DFT results

* PtNiGeSi (space group P21/m): MACE-MPA-0 (machine-learned potential) formation energy per atom -0.49 eV atom⁻¹
* Sb2SeTe2, nanosheet, +2.4% biaxial strain in its plane: DFT-PBE ionization energy 5.17 eV
* CrI2 (chromous iodide) (space group P21), +1.5% biaxial strain in the (010) plane: r²SCAN+D3(BJ) atomic volume 34.0 Å³ per atom; vs lab value: unstrained CrI2 (Cmc21): volume = 33.43 Å³/atom (diffraction)
* Ni2PdSn (space group Fm-3m): rSCAN average DOS within approximately ±0.2 eV of the Fermi level 0.561 states/eV per atom, mean Fermi velocity ⟨v_F⟩ 6.026 10⁵ m/s
* SrCaSb4O12 (space group P-31m): HSE06@PBE theoretical min. direct gap 4.845 eV
* α-quartz germanium(IV) oxide (space group P3221), +1.5% biaxial strain in the (11-20) plane: DFT-PBEsol theoretical min. direct gap 3.204 eV; vs lab value: unstrained GeO2 (hexagonal, quartz type, P3121): band gap = 6.6 eV
* wurtzite GaAs (space group P63mc): DFT (r2SCAN) atomic volume 22.7 Å³ per atom; vs lab value: GaAs (F-43m): volume = 22.59 Å³/atom (diffraction)
* rhombohedral barium metatitanate (space group R3m), -0.8% biaxial strain in the (0001) plane: GW (G0W0@PBE) theoretical band-gap energy 4.20 eV; vs lab value: unstrained BaTiO3 (perovskite, P4mm): band gap = 3.3 eV (approximate)
* ScGeSbTe4 (space group I-4m2): DFT-PBE atomic volume 31.0 Å³ per atom
* Pb2CdH6 (space group I4/mmm): PET-OMAD-S (machine-learned potential) formation energy per atom 0.40 eV atom⁻¹
* Pt3NiGeSi3 (space group Pm): PET-OMat-S (machine-learned potential) (remark: without LO-TO splitting) ω_max(Γ) 415 1/cm
* Co3Pt2Pd (space group P4/mmm): EAM (force field) Hill-averaged shear modulus G_H 66.06 GPa, VRH-averaged elastic modulus E 180.0 GPa, elastic modulus C11 326.6 GPa, elastic modulus C12 145.5 GPa, elastic modulus C13 194.4 GPa, elastic modulus C33 247.3 GPa